r²SCAN+D3(BJ) run on rhombohedral SbBr3 (R-3, No. 148) finished: unit-cell parameter a = 7.172 Å, c = 19.16 Å
r²SCAN run on Hf3Zr3C2N4 (Pm) finished: near-Fermi-level density of states (DOS, window half-width ≈ 0.4 eV) = 0.259 states/eV per atom, mixing enthalpy with respect to P21/m Hf3CN2 and P21/m Zr3CN2 = 5.164 meV atom⁻¹
GGA-PBEsol run on orthorhombic Ca3GeS (Imma, No. 74) finished: VRH shear modulus G = 17.40 GPa, Hill Young's modulus E_H = 45.76 GPa, ν_H = 0.315, longitudinal sound velocity v_l (polycrystalline) = 4.871 km s⁻¹, transverse sound velocity v_t of the polycrystalline aggregate = 2.533 km s⁻¹, elastic-constant Debye temperature T_D = 279.5 K
SevenNet-0 (machine-learned potential) run on Na2CuW2O8 (P-1) finished: incompressibility = 56 GPa
r²SCAN run on Zr2Hf2Se3STe4, atomically thin sheet finished: ionization energy = 5.1 eV
GGA-PBEsol run on B2 RuHf, (1 1 0) facet, 9.1 Å thick film finished: WF = 4.5 eV
GGA-PBEsol run on tetragonal Cu2Ni2Co (I4/mmm, No. 139) finished: net spin moment = 0.5 Bohr magnetons per atom
r²SCAN run on GaAl2Sb3 (I-4m2) finished: unit-cell parameter a = 4.362 Å, c = 18.50 Å
HSE06@PBE run on In2GaP3 (Imm2), (100) surface, 8.1 Å film finished: ionization energy = 5.7 eV
MACE-MPA-0 (machine-learned potential) run on monoclinic ordered Sb2Te1.5Se1.5 (Cm, No. 8) finished: heat of formation = -0.2 eV per atom
GGA-PBEsol run on cubic CoTi (Pm-3m, No. 221), (1 1 0) facet, 10.4 Å thick film (remark: doubtful) finished: near-Fermi-level density of states (DOS, window half-width ≈ 0.2 eV) = 0.900 states/eV per atom, largest atomic spin magnetic moment = 0.014 Bohr magnetons
PBE0@PBE run on tetragonal B2AlN3 (I-4m2, No. 119), (1 0 0) facet, 5.4 Å thick film finished: calculated band-gap energy = 4.4 eV
GGA-PBE run on orthorhombic Au5Pt3Sr8As8 (Amm2, No. 38) finished: mean nearest-neighbour (NN) distance of gold for a coordination number of 3 = 2.588 Å
HSE06@PBE run on tetragonal Bi2O2S (I4/mmm, No. 139) finished: calculated band-gap energy = 1.5 eV
GGA-PBEsol run on orthorhombic NiCoRu2 (Pmmm, No. 47), (1 1 0) facet, 8.4 Å thick film finished: near-Fermi-level density of states (DOS, window half-width ≈ 0.2 eV) = 1.385 states/eV per atom, spin polarisation of the electronic states near the Fermi level = -3.92 %, largest atomic spin magnetic moment = 1.104 Bohr magnetons
GGA-PBE run on hexagonal MoSi2, (0001) facet, 4.4 Å thick film finished: mean NN distance = 2.517 Å, film thickness (nucleus to nucleus) = 2.196 Å, minimum atomic pair distance r_min = 2.517 Å
optB86b-vdW run on rhombohedral BiSbTe3 (R3m, No. 160), atomically thin sheet, 1-layer-thick film finished: electron affinity χ = 4.4 eV
GGA-PBEsol run on trigonal AlCuNi (P3m1, No. 156), Cu_{Ni}^{0}, 27-atom supercell finished: near-Fermi-level density of states (DOS, window half-width ≈ 0.4 eV) = 0.542 states/eV per atom
r²SCAN run on rhombohedral Ni4MgS8 (R-3m, No. 166), Sn_{Ni} (site 2 of 2), sublattice concentration 1/8 finished: net spin magnetic moment per cell = 3.904 Bohr magnetons, largest atomic spin magnetic moment = 1.389 Bohr magnetons
GGA-PBEsol run on rutile SnO2 (P42/mnm), (110) surface, 6.8 Å film finished: ionization energy = 7.8 eV; vs experimental value: SnO2 (rutile, P42/mnm): ionisation energy 8.5 eV
MACE-MPA-0+D3(BJ) (machine-learned potential) run on monoclinic ordered HfS0.5Se1.5 (Pm, No. 6) finished: atomic volume = 23 Å^3/atom
HSE run on h-BN-type MgO, (10-10) facet, 12.2 Å thick film finished: calculated band-gap energy = 4.5 eV; vs experimental value: bulk MgO (rock-salt, Fm-3m): band gap 7.8 eV (approximate)
r²SCAN run on C15 Al2Sc, Hf_{Sc}, sublattice concentration 1/8 finished: unit-cell parameter a = 7.537 Å, mean dopant-site bond length (CN = 16) = 3.144 Å, per-atom volume change ΔV/V_0 = -0.761 %
GGA-PBE run on trigonal ordered Sc0.5Al0.5N (P3m1, No. 156), Al_{i}^{0}, 48-atom supercell finished: net spin magnetic moment per cell = 0.995 Bohr magnetons, largest atomic spin magnetic moment = 0.126 Bohr magnetons